With DD-r2SCANH with spin-orbit coupling, we obtain for KAsO3 (space group P212121) a calculated E$_{gap}$ of 8.04 eV.

When PtS2 (P-3m1) is measured, the band gap is 0.7 eV (powder, quoted from Hulliger). Calculations on 1T-platinum disulfide with HSE06 yield a calculated E$_{gap}$ of 0.79 eV.

Calculations on monoclinic Li$_{3}$Cr$_{2}$VO$_{6}$ (space group C2/m, #12) with r2SCAN+U yield a calculated E$_{gap}$ of 1.37 eV.

With r2SCAN+rVV10, we obtain for tetragonal Cu$_{4}$ZrS$_{4}$ (space group I$\bar{4}$2m, #121) a calculated E$_{gap}$ of 1.87 eV.

With HSE06, we obtain for rhombohedral ZnScGaO$_{4}$ (space group R3m, #160) a calculated E$_{gap}$ of 4.21 eV.

Calculations on Be2Sn2AsP3 (space group C2) with HSE06 yield a calculated E$_{gap}$ of 1.48 eV.

In the lab, Sr3BiN (Pm-3m) shows an optical gap of 0.89 eV (at an unstated temperature, by diffuse reflectance, on a powder). Calculations on Sr3BiN (space group P63/mmc) with HSE06 yield a calculated E$_{gap}$ of 0.84 eV.

With HSE06, we obtain for hexagonal AlHf$_{3}$N$_{2}$ (space group P6$_{3}$/mmc, #194) a calculated E$_{gap}$ of 0.00 eV.

Calculations on HfZrAu2Ga2 (space group P-6m2) with r²SCAN yield a calculated E$_{gap}$ of 0.00 eV.

As measured, In2Ge2O7 (C2/m) has a band gap of 4.43 eV. With r²SCAN, we obtain for monoclinic indium germanate a calculated E$_{gap}$ of 2.69 eV.

With HSE06, we obtain for rhombohedral Hf$_{4}$MoC$_{3}$N$_{2}$ (space group R$\bar{3}$m, #166) a calculated E$_{gap}$ of 0.00 eV.

In the lab, BaMgF4 (Cmc21) shows an optical gap of 9.5 eV (absorption onset from transmission and excitation spectra). With HSE06, we obtain for orthorhombic BaMgF$_{4}$ (barium magnesium fluoride) (space group Cmcm, #63) a calculated E$_{gap}$ of 9.44 eV.

Calculations on rhombohedral AgSc$_{8}$In$_{7}$F$_{48}$ (space group R$\bar{3}$, #148) with HSE06 yield a calculated E$_{gap}$ of 3.16 eV.

With r2SCAN0, we obtain for Bi11GaF36 (space group C2) a calculated E$_{gap}$ of 7.48 eV.

Calculations on Ba4PdTaO8 (space group Cmmm) with HSE06 yield a calculated E$_{gap}$ of 2.36 eV.

Experiment gives LiNb0.75Ta0.25O3 (alloy, R3c) a band gap of 4.1 eV (diffuse reflectance). Calculations on rhombohedral Li$_{4}$TaNb$_{3}$O$_{12}$ (space group R3, #146) with HSE06 yield a calculated E$_{gap}$ of 5.13 eV.

With HSE06, we obtain for Ag8Hg4Sn3MoSe16 (space group Cm) a calculated E$_{gap}$ of 0.44 eV.

Calculations on trigonal AlSiCN (space group P3m1, #156) with r²SCAN yield a calculated E$_{gap}$ of 3.88 eV.

With HSE06, we obtain for monoclinic Gd$_{12}$Ta$_{3}$VO$_{28}$ (space group C2/m, #12) a calculated E$_{gap}$ of 3.14 eV.

With r2SCAN+rVV10, we obtain for tetragonal Zr$_{3}$S (space group P4$_{2}$/n, #86) a calculated E$_{gap}$ of 0.00 eV.

Calculations on alpha-silver(II) sulfate (space group C2/c, #15) with HSE06 yield a calculated E$_{gap}$ of 1.86 eV.

With HSE06, we obtain for orthorhombic DyBiSe$_{3}$ (space group Pnma, #62) (remark: 4f levels left out) a calculated E$_{gap}$ of 1.79 eV.

Calculations on Rb4ZrSe4 (space group P42/nmc) with HSE06 yield a calculated E$_{gap}$ of 3.66 eV.

Calculations on triclinic SrAs$_{2}$S$_{4}$ (space group P1, #1) with r²SCAN yield a calculated E$_{gap}$ of 1.64 eV.

With HSE06, we obtain for tetragonal MgHgCd$_{2}$Te$_{4}$ (space group I$\bar{4}$2m, #121) a calculated E$_{gap}$ of 1.60 eV.

Measurements on BaMoO4 (I41/a) find an optical gap of 4.43 eV (at an unstated temperature, by optical absorption, on a single crystal). Calculations on scheelite-type barium molybdate with r2SCANh yield a calculated E$_{gap}$ of 5.44 eV.

Calculations on tetragonal Ti$_{3}$Ni$_{2}$Zn$_{3}$ (space group P4/mmm, #123) with r²SCAN yield a calculated E$_{gap}$ of 0.00 eV.

Calculations on orthorhombic ScGaN$_{2}$ (space group Pmc2$_{1}$, #26) with HSE06 yield a calculated E$_{gap}$ of 3.65 eV.

When FeAsS (P21/c) is measured, the band gap is 0.78 eV. Calculations on monoclinic FeAsS (iron arsenic sulfide) (space group P2$_{1}$/c, #14) with r2SCANh yield a calculated E$_{gap}$ of 1.38 eV.

When Ca2Si (Pnma) is measured, the band gap is 0.9 eV (298 K). With r²SCAN, we obtain for antifluorite dicalcium silicide a calculated E$_{gap}$ of 0.78 eV.

With GW (G0W0@r2SCAN), we obtain for monoclinic K$_{6}$Si$_{2}$O$_{7}$ (space group P2$_{1}$/c, #14) a calculated E$_{gap}$ of 6.83 eV.

In the lab, ScN (Fm-3m) shows a band gap of 0.9 eV. Calculations on rock-salt ScN (space group Fm-3m) with DD-RSH-CAM yield a calculated E$_{gap}$ of 0.95 eV.